First-principles data

compound  space group  case  experiment  theory  remark  result
orthorhombic antimony pentoxide (Sb₂O₅)  Fdd2  +1% (001) biaxial strain  -  DFT-PBEsol  -  energy relative to the unstrained cell 0.786 meV/atom
B19 IrW  -  -1.5% (100) biaxial strain  -  DFT-PBEsol  -  lowest optical phonon at the zone centre (negative if imaginary) 98.47 cm⁻¹
tetragonal Mg₂Ru₂P (magnesium ruthenium phosphide)  P4/mbm  -  -  PET-OMat-S (machine-learned potential)  -  elastic constant C44 39.68 GPa; Poisson's ratio (Hill average) 0.323; longitudinal speed of sound in a polycrystal 5.804 km/s; transverse speed of sound in a polycrystal 2.966 km/s; elastic Debye temperature 392.7 K
hexagonal MoNb₅N₆ (molybdenum niobium nitride)  P6̄m2  -  -  MACE-MPA-0 (machine-learned potential)  -  elastic constant C44 129.2 GPa; Poisson's ratio (Hill average) 0.305; longitudinal speed of sound in a polycrystal 7.955 km/s; transverse speed of sound in a polycrystal 4.215 km/s; elastic Debye temperature 635.1 K
monoclinic ordered Cs₁.₅Rb₁.₅AuBr₂  C2/m  -  -  DFT-r2SCAN  -  density 4.191 g/cm³; mean distance to the nearest neighbour 3.502 Å; lattice constant a 8.722 Å; lattice constant b 15.17 Å; lattice constant c 8.700 Å; β of the conventional cell 109.5 °
MnP-type nickel germanide  -  uniaxial [010] strain of +3%, laterally clamped  -  r²SCAN+rVV10  doubtful  energy relative to the unstrained cell 7.394 meV/atom
rhombohedral magnesium telluride (MgTe)  R3m  -  MgTe (phase not stated): band gap 3.49 eV  DFT (LDA)  -  calculated band gap 2.41 eV
triclinic ZrNa₂Li₂S₃Se  P1  -  -  DFT-PBEsol  doubtful: it relaxed to a cell whose proportions differ from the given one's by over 8%  lowest optical phonon at the zone centre (negative if imaginary) 42.20 cm⁻¹; mean electronic relative permittivity 4.014; long-wavelength refractive index (mean over directions) 2.003
tetragonal intermetallic Fe₄Al₃  I4/mmm  uniaxial strain ∥ [001]: +4.5%  -  DFT-r2SCAN  -  density of states within about 0.2 eV of the Fermi level 0.468 states/eV per atom; spin polarisation near the Fermi level -23.05 %; largest spin moment on one atom 2.652 μB; energy relative to the unstrained cell 8.680 meV/atom; uniaxial stress, positive in tension 4.724 GPa
tetragonal LiCuSc₂Se₄ (lithium copper scandium selenide)  I4̄2m  -  -  optB88-vdW  -  lowest optical phonon at the zone centre (negative if imaginary) 37.77 cm⁻¹
triclinic PdSe₆Br₂  P1̄  -  -  rVV10  -  lowest optical phonon at the zone centre (negative if imaginary) 47.45 cm⁻¹
orthorhombic intermetallic WAu₃  Pmmm  at the lattice parameters of WPt₃  -  EAM (force field)  -  lowest optical phonon at the zone centre (negative if imaginary) 48.19 cm⁻¹
hexagonal intermetallic HfPtAl  P6₃/mmc  -  -  DFT-r2SCAN  -  volume 17.1 Å³/atom
tetragonal In₃AgSb₂Te₂  P4̄m2  +2% (001) biaxial strain  -  DFT-r2SCAN  -  volume 35.2 Å³/atom
trigonal Si₂CGe  P3m1  -  -  MS1  -  formation energy 0.38 eV/atom
monoclinic strontium metavanadate (SrV₂O₆)  C2/m  +2.4% (010) biaxial strain  unstrained SrV2O6 (Pnma): volume 12.49 Å³/atom (diffraction)  DFT-r2SCAN  -  volume 13.7 Å³/atom
SrCd2Ag3  P6/mmm  -  -  WC  doubtful: it includes the strain energy of another functional's geometry  formation energy -0.23 eV/atom
orthorhombic ordered In₀.₂₅Ga₀.₇₅As  Pmm2  +0.5% (010) biaxial strain  In0.25Ga0.75As (alloy, F-43m): band gap 1.18 eV (film, strained on GaAs, optical measurement)  HISS  -  calculated smallest direct gap 1.392 eV; energy relative to the unstrained cell 0.604 meV/atom; mean in-plane stress, positive in tension 0.810 GPa
Ga2Al2PAs3  Fmm2  +1.5% biaxial strain in the (001) plane, other dimensions held  -  DFT-HSE06  -  calculated band gap 1.89 eV
hexagonal RbBeP (rubidium beryllium phosphide)  P6̄m2  -  -  DFT-r2SCAN  without LO-TO splitting  highest zone-center phonon frequency 587 cm-1
cubic Si₄C₃Ge  P4̄3m  under 1.5 GPa  -  DFT-r2SCAN  -  density of states within about 0.2 eV of the Fermi level 0.115 states/eV per atom
monoclinic intermetallic Ba₂MgIn₃  Cm  -  -  PBEsol+D3(BJ)  doubtful: it includes the strain energy of another functional's geometry  formation energy -0.44 eV/atom
trigonal SnCd₃S₂Te₂  P3m1  under 6 GPa  -  DFT-HSE06  -  volume 28.3 Å³/atom
monoclinic CsRbLi₄Br₆ (cesium rubidium lithium bromide)  C2/m  -  -  PBEsol+D3(BJ)  -  hole mass (harmonic mean over directions) 0.858 m_e
cubic ZrRuTe (zirconium ruthenium telluride)  F4̄3m  -  -  DFT-PBEsol  -  mean electron effective mass 0.42 m_e
orthorhombic intermetallic RuNi  Pmmn  -  -  DFT-HSE06  -  volume 11.9 Å³/atom
rhombohedral Sb₃Se₂  R3̄m  -  -  DFT-PBEsol  -  volume 26.9 Å³/atom
orthorhombic SrO₃ (strontium oxide)  Aea2  under 15 GPa  -  r²SCAN+D4  without LO-TO splitting  highest zone-center phonon frequency 963 cm-1
tetragonal Li₂ZnSnS₄ (lithium zinc tin sulfide)  I4̄2m  -  -  r²SCAN+D3(BJ)  -  hole mass (harmonic mean over directions) 0.626 m_e
trigonal BiNi₄P₃Te₄  P3m1  -  -  r²SCAN+rVV10  -  formation energy -0.12 eV/atom
tetragonal magnesium sulfate (MgSO₄)  I4₁/amd  -  MgSO4 (Cmcm): formation enthalpy -1284.9 kJ/mol (298 K)  AM05  doubtful: it includes the strain energy of another functional's geometry  formation energy -1.78 eV/atom
hexagonal Cd₂MnO₃ (cadmium manganese oxide)  P6₃mc  -  -  DFT-PBEsol  not the ground state  volume 14.9 Å³/atom